{"formula": "CdMg2N2", "sg": "P-3m1", "xc": "PBE", "hole mass (harmonic mean over directions) [m_e]": 1.349}
{"formula": "GaAl2SbAs2", "sg": "I-4m2", "xc": "PBE", "remark": "without LO-TO splitting", "highest zone-center phonon [cm⁻¹]": 359}
{"formula": "Pd", "sg": "Fm-3m", "xc": "PBE", "volume [Å³ per atom]": 15.3, "experiment": "volume 14.75 Å³/atom (diffraction)"}
{"formula": "TiS", "sg": "P4/nmm", "xc": "PBEsol", "resistivity times mean free path, ρλ (mean over directions) [10⁻¹⁶ Ω m²]": 8.305, "resistivity times mean free path, ρλ (in the basal plane) [10⁻¹⁶ Ω m²]": 5.930, "resistivity times mean free path, ρλ (along c) [10⁻¹⁶ Ω m²]": 41.68, "Poisson's ratio (Hill average)": 0.281, "longitudinal speed of sound in a polycrystal [km/s]": 6.182, "transverse speed of sound in a polycrystal [km/s]": 3.410}
{"formula": "Pb3CdSe4", "sg": "R-3m", "xc": "PBE", "remark": "doubtful: it includes the strain energy of another functional's geometry", "formation energy [eV per atom]": -0.53}
{"formula": "LaPd2", "sg": "P6/mmm", "xc": "r2SCAN", "resistivity times mean free path, ρλ (in the basal plane) [10⁻¹⁶ Ω m²]": 13.55, "resistivity times mean free path, ρλ (along c) [10⁻¹⁶ Ω m²]": 29.41}
{"formula": "Li2O", "sg": "Fm-3m", "case": "at 8 GPa", "xc": "PBEsol", "volume [Å³ per atom]": 7.4, "experiment": "Li2O (Fm-3m) at ambient pressure: volume 8.18 Å³/atom (diffraction)"}
{"formula": "Ga2AlP2Sb", "sg": "I-4m2", "xc": "PBEsol", "electron effective mass [electron masses]": 0.10}
{"formula": "O3-NaScO2", "sg": "R-3m", "xc": "PBEsol", "elastic constant C33 [GPa]": 175.2, "elastic constant C44 [GPa]": 51.37, "Poisson's ratio (Hill average)": 0.223, "longitudinal speed of sound in a polycrystal [km/s]": 7.695, "transverse speed of sound in a polycrystal [km/s]": 4.595, "elastic Debye temperature [K]": 668.3}
{"formula": "CaCd2P2", "sg": "P-3m1", "xc": "PBE+D3(BJ)", "theoretical band gap [eV]": 1.06, "experiment": "band gap 1.58 eV (powder, photoluminescence)"}
{"formula": "rutile zinc difluoride", "sg": "P42/mnm", "case": "at 3 GPa", "xc": "GW (G₀W₀@PBE)", "theoretical smallest direct gap [eV]": 6.948, "experiment": "ZnF2 (P42/mnm) at ambient pressure: band gap 7.0 eV"}
{"formula": "alpha-titanium", "sg": "P63/mmc", "case": "at 3 GPa", "xc": "GFN1-xTB (tight binding)", "volume [Å³ per atom]": 17.9, "experiment": "Ti (P63/mmc) at ambient pressure: volume 17.64 Å³/atom (diffraction)"}
{"formula": "silicon carbide", "sg": "P63/mmc", "xc": "PET-OMat-S (machine-learned potential)", "volume [Å³ per atom]": 8.5, "experiment": "SiC (51-layer polytype, R3m): volume 10.34 Å³/atom (diffraction)"}
{"formula": "3R-copper gallium oxide", "case": "at 15 GPa", "xc": "PBEsol", "theoretical band gap [eV]": 1.27, "experiment": "CuGaO2 (R-3m) at ambient pressure: band gap 2.55 eV (powder, optical absorption)"}
{"formula": "Li2PtGa", "sg": "F-43m", "xc": "LDA", "volume [Å³ per atom]": 13.1, "experiment": "volume 13.97 Å³/atom (diffraction)"}
{"formula": "3R-tungsten disulphide", "xc": "LDA", "theoretical band gap [eV]": 0.94, "experiment": "optical gap 2.07 eV (3R)"}
{"formula": "RuIrPtCu", "sg": "P3m1", "xc": "PBEsol", "volume [Å³ per atom]": 13.7}
{"formula": "AuNi2Si", "sg": "Fm-3m", "xc": "PBEsol", "remark": "doubtful: the cell is unstable against strain in DFT", "elastic constant C11 [GPa]": 196.4, "elastic constant C12 [GPa]": 209.8, "elastic constant C44 [GPa]": -34.96}
{"formula": "GaAlAs2", "sg": "P3m1", "case": "+2.4% uniaxial strain along [0001]", "xc": "PBEsol", "mean transverse strain [%]": -0.432}
{"formula": "rock-salt boron nitride", "xc": "r²SCAN+D3(BJ)", "energy relative to the zinc blende structure [meV/atom]": 1865}
{"formula": "GaAlN2", "sg": "P3m1", "xc": "PBE", "hole mass (harmonic mean over directions) [m_e]": 0.675}
{"formula": "hexagonal lanthanum oxysulfide", "sg": "P-3m1", "xc": "PET-OMAD-S (machine-learned potential)", "shear modulus (Hill average) [GPa]": 41.95, "Young's modulus (Hill average) [GPa]": 109.5, "Poisson's ratio (Hill average)": 0.305, "longitudinal speed of sound in a polycrystal [km/s]": 5.085, "transverse speed of sound in a polycrystal [km/s]": 2.692, "elastic Debye temperature [K]": 332.2}
{"formula": "rock-salt magnesia", "case": "-3.6% biaxial strain in the (111) plane, other dimensions held", "xc": "GW (G₀W₀@PBE)", "theoretical band gap [eV]": 7.94, "experiment": "unstrained MgO (magnesia, Fm-3m): band gap 7.8 eV"}
{"formula": "VMoCSi", "sg": "P3m1", "xc": "PBE", "density of states within about 0.2 eV of the Fermi level [states/eV per atom]": 0.742, "mean Fermi velocity [10⁵ m/s]": 2.496}